Simulation summary

ordered AlP0.5As0.5 (Cm), -0.8% biaxial strain in the (001) plane | DFT (PBE) | lattice constant a 6.828 Å | lattice constant b 11.83 Å | lattice constant c 6.901 Å | density 3.025 g/cm³ | mean distance to the nearest neighbour 2.400 Å | shortest distance from P to its first shell of neighbours 2.370 Å
Zn2BaAs2 (Pnma), -3% uniaxial strain along [100] | DFT-LDA | lattice constant a 9.442 Å | lattice constant b 4.221 Å | lattice constant c 10.74 Å | density 6.487 g/cm³ | mean distance to the nearest neighbour 2.603 Å | shortest distance from As to its first shell of neighbours 2.436 Å; vs experiment: Zn2BaAs2 (Pnma): a = 10.01, b = 4.246, c = 10.91 Å (diffraction, on the paper's own axes)
Ni2Co4Hf3Si6 (F222) | DFT (PBEsol) | lattice constant a 5.231 Å | lattice constant b 9.619 Å | lattice constant c 15.67 Å | density 8.906 g/cm³ | mean distance to the nearest neighbour 2.352 Å | shortest distance from Si to its first shell of neighbours 2.222 Å
W2CSi (R-3m) | r2SCAN meta-GGA | lattice constant a 2.903 Å | lattice constant c 20.71 Å | density 13.44 g/cm³ | mean distance to the nearest neighbour 2.280 Å